Computed values

Formula  Symmetry  Case  lab value  Method  Remark  Result
MgScAu6  P-3m1  2 + 2 superlattice  -  r²SCAN  -  theoretical band gap 0.00 eV
cadmium chloride (CdCl2)  -  2D form, two monolayers in the same orientation, chlorine above chlorine  -  PBE+D3(BJ)  -  CBM depth below vacuum 4.17 eV
MgCdGe2As4  P2221  2 + 2 superlattice  -  r²SCAN  -  volumetric mass density 4.837 g/cm³; average nearest-neighbor distance 2.489 Å; cell length a 5.962 Å; unit-cell parameter b 11.21 Å; c-axis lattice parameter 5.978 Å; mean interatomic distance between cadmium and its 4 nearest neighbouring atoms 2.648 Å
BST50 (BaSrTi2O6)  P4/mmm, No. 123  superlattice period 1 + 1  Ba0.5Sr0.5TiO3 (alloy, Pm-3m): optical gap 3.05 eV (film, spin-coated at 5500 rpm on Si, annealed at 850 C, Tauc plot from reflectance)  LDA  -  theoretical band gap 1.74 eV
Bi2SeTe2  -  2D form, two monolayers in the same orientation, tellurium above tellurium  -  PBE+D3(BJ)  doubtful  valence band maximum below the vacuum level 5.60 eV
Hf3CN  R-3  -  -  PET-OMat-S (machine-learned potential)  -  isotropic shear modulus μ (Hill approximation) 109.3 GPa; Hill-averaged Young's modulus 275.8 GPa; C11 340.3 GPa; C12 127.2 GPa; C13 108.6 GPa; C33 364.3 GPa
TiTaRu2  P4/mmm  -  -  LDA  doubtful  density of states N(E) averaged over approximately EF ± 0.4 eV 0.742 states/eV per atom
Sb2Se3  -  sheet  -  PBE0@PBE  -  theoretical band gap 1.60 eV
AlGaCO  P3m1  3 + 3 superlattice  -  PBEsol  -  theoretical band gap 0.00 eV
In2Te3  -  sheet  -  PBE+D3(BJ)  -  cell length a 4.208 Å; average nearest-neighbor distance 2.931 Å; vertical distance between the top and bottom atoms 7.062 Å
ZnMgSi2O6  Cm, No. 8  superlattice period 1 + 1  -  rigid-ion Morse (force field)  doubtful: it relaxed to a cell whose proportions differ from the given one's by over 8%  maximum zone-centre vibrational frequency of the computational cell 967.9 cm^-1
Be2Fe2CoNiSi2  P-4m2  2 + 2 superlattice  -  LDA  -  density of states N(E) averaged over approximately EF ± 0.4 eV 0.403 states/eV per atom
ZnCd2SeSTe  Pmn21, No. 31  superlattice period 2 + 2  -  Stillinger-Weber (force field)  -  isotropic shear modulus μ (Hill approximation) 30.17 GPa; Hill-averaged Young's modulus 77.43 GPa; Poisson's ratio νH in the Hill approximation 0.283; longitudinal sound velocity vl (polycrystalline) 4.280 km/s; vt (polycrystal) 2.354 km/s; elastic Debye temperature θD 260.8 K
molybdenum disulphide (MoS2)  -  2D form, 180°-twisted bilayer, S-on-S stacking  -  LDA  -  adhesion energy between the two layers 0.085 J/m^2
PtS2  -  sheet, two layers, turned 180°, S over S  -  PBE+D3(BJ)  -  adhesion energy between the two layers 0.261 J/m^2
InBr  Cmcm  -  band gap 2.13 eV (an indirect exciton gap, at 2 K, by wavelength-modulated absorption, on a single crystal)  HSE06@PBE  -  theoretical band gap 1.10 eV